Calculated properties

Calculations on a (10-1)-oriented surface of HfTi5C3 (C2/m) with r2SCAN yield a specific surface energy of 2.57 J/m^2. With r²SCAN+rVV10, we obtain for BaPtSn3 (Cmmm) an atomic volume of 27.8 Å3/atom. Calculations on silver(III) oxide (Fdd2) with r²SCANh yield a magnetic moment of 0.00 μ_B/atom. With HSE06+D3, we obtain for Cs2Cd2S3 (C2/m) an atomic volume of 29.9 Å3/atom. Calculations on Fe3Co5 (Cmmm) with r2SCAN yield a largest site-resolved magnetic moment of 3.05 μB, a saturation magnetic polarisation Js of 2.36 T, an abs((N_↑ − N_↓)/(N_↑ + N_↓)) at EF of 58 % and a ferromagnetic stabilization energy relative to the lowest competing magnetic order of 137 meV per magnetic atom. With r2SCAN, we obtain for a (0001)-oriented surface of ScTaC (P-3m1) a specific surface energy of 1.17 J/m^2. Calculations on NaCaPd2Si (C2) with LDA yield a D_calc of 5.18 g cm⁻³, a ΔE vs. competing phases of 103 meV atom⁻¹ and an electronic DOS g(EF) of 0.34 per eV per atom. With r2SCAN, we obtain for a (001)-oriented surface of Sc2Zr (C2/m) a specific surface energy of 1.37 J/m^2. Calculations on Cr4Al (I4/m) with r2SCAN yield an enthalpy of formation of -0.11 eV per atom. Calculations on MgCd5P2Cl6 (P-3m1) with r²SCAN+rVV10 yield an atomic volume of 24.9 Å3/atom. Calculations on a (20-21)-oriented surface of HfZr3 (P63/mmc) with r2SCAN yield a specific surface energy of 1.79 J/m^2. Calculations on Nb7Ni6 mu phase with r2SCAN yield a bulk modulus B0 of 207 GPa. With r2SCAN, we obtain for LaNi4In6 (I-42m) a magnetic moment of 0.00 μ_B/atom. Calculations on Cu2HgSnTe4 (I-42m) with HSE06+D3 yield an atomic volume of 28.8 Å3/atom. Calculations on MgRuGe (Pnma) with r²SCAN+rVV10 yield a D_calc of 6.79 g cm⁻³, a ΔE vs. competing phases of 33 meV atom⁻¹, an energy of cohesion of 4.51 eV per atom and an electronic DOS g(EF) of 0.41 per eV per atom. Calculations on a (001)-oriented surface of Mn11Ge8 (Pnma) with r2SCAN yield an electron work function of 4.23 eV. Calculations on Te vacancy in Cs2Te (Pnma) with the study of a defect in HSE06 (with r²SCAN+rVV10's lattice and size correction) yield a depth of the deepest anion vacancy level from the nearest band edge (HSE06) of 1.25 eV and a donor ionisation energy EC − ED calculated with HSE06 of 0.36 eV. Calculations on half-Heusler ZrRuSb with r2SCAN yield a formation energy of the most stable exchange antisite pair of 1.00 eV. Calculations on Li2BaIn (Pmmn) with r2SCAN (remark: the magnetic order is undecided) yield a magnetic moment of 0.14 μ_B/atom. With r²SCAN+rVV10, we obtain for HfCd7In16Ge8As32 (I-42m) (remark: the magnetic order is undecided) a magnetic moment of 0.02 μ_B/atom. Calculations on CoSi31B16P16 (C2) with r2SCAN (remark: the magnetic order is undecided) yield a magnetic moment of 0.02 μ_B/atom. Calculations on Al2SiTe (C2/m) with r2SCAN yield an enthalpy of formation of -0.19 eV per atom. Calculations on Ga27As26N (P1) with HSE06 yield a calculated electronic band gap Eg with SOC included of 0.90 eV, a D_calc of 5.28 g cm⁻³ and a ΔE vs. competing phases of 30 meV atom⁻¹. Calculations on a neutral Se vacancy (V_Se) in Ca2Bi2Se5 (P-3m1) (Se-rich growth conditions) with HSE06+D3 yield an E_f of 2.32 eV. Calculations on Ag2CuFeO4 (P2/m) with r²SCAN+U yield a magnetic moment of 0.00 μ_B/atom. With r²SCAN+U, we obtain for Ca8La8Mn7Fe8NbO48 (P1) a largest site-resolved magnetic moment of 3.95 μB, a saturation magnetic polarisation Js of 0.68 T and a ferromagnetic stabilization energy relative to the lowest competing magnetic order of -15 meV per magnetic atom. With a Pourbaix diagram (r²SCAN+rVV10, with tabulated energies of ions and oxides), we obtain for Ti4PdZn (P4/mmm) (pH: 7) a Gibbs free energy relative to the stable Pourbaix phases at 1.23 V and pH 7 of 6.56 eV per atom, a mole fraction of constituent elements other than O and H leached or evolved as gas at 1.23 V, pH 7 of 17 % and a volume ratio of oxygen-containing solid products to the parent phase at pH 7 and 1.23 V of 1.6. Calculations on Ho2MgTe4 (Fd-3m) with HSE06 (remark: 4f levels left out) yield a calculated min. direct gap of 1.26 eV and a calculated electronic band gap Eg with SOC included of 0.96 eV. Calculations on MgGeSb2 (I-42d) with r²SCAN+rVV10 yield a D_calc of 4.55 g cm⁻³, a ΔE vs. competing phases of 94 meV atom⁻¹ and an energy of cohesion of 2.98 eV per atom. Calculations on the (110) surface of In2Si2O7 (C2/m) with band alignment in G0W0 (on r²SCAN's bands) yield an EA (G0W0) of 3.70 eV. Calculations on Zr2Ta3Si4 (P21/c) with r2SCAN yield an enthalpy of formation of -0.86 eV per atom. With G0W0 with spin-orbit coupling, we obtain for KZnScTe3 (Cmcm) a calculated band gap of 2.01 eV.